First-principles data

Task: estimate the HSE06 result for In3Al3P2As4 (space group P3m1) (-1.5% biaxial strain in the (0001) plane).
Answer: theoretical VBM–CBM gap 1.4 eV

Q: What does r2SCAN+D3(BJ)-ATM+SOC give for Hf3Nb3Ir2 (space group #25)?
A: The electronic density of states near the Fermi level (within about 0.2 eV) is 0.791 states/eV per atom.

Q: What does r²SCAN give for spinel TiS2 (-1% biaxial strain in the (110) plane)?
A: The strain energy is 1.721 meV/atom and the average of the two in-plane principal stresses (tension taken as positive) is -1.202 GPa.

Q: What does B3LYP give for K2Sb2TeSe3 (space group #1)?
A: The theoretical VBM–CBM gap is 2.2 eV.

Q: What does HSE06 give for GaSe (space group #58)?
A: The theoretical VBM–CBM gap is 1.8 eV.
Measurements on GaSe (2H epsilon layered hexagonal, P-6m2) find a band gap of 1.96 eV (300 K, photoconductivity spectroscopy).

Q: What does PET-OMAD-S (machine-learned potential) give for Zr4Pt4SnGeSi2 (space group Pm)?
A: The volume per atom is 19 Å³ per atom.

Q: What does HSE06 give for Al3Si5N9O (space group #57)?
A: The theoretical VBM–CBM gap is 2.6 eV.

Q: What does r²SCAN give for Mn2MoN (space group R3m) (+2% biaxial strain in the (11-20) plane, other dimensions held)?
A: The net spin moment is 1.2 μB/atom.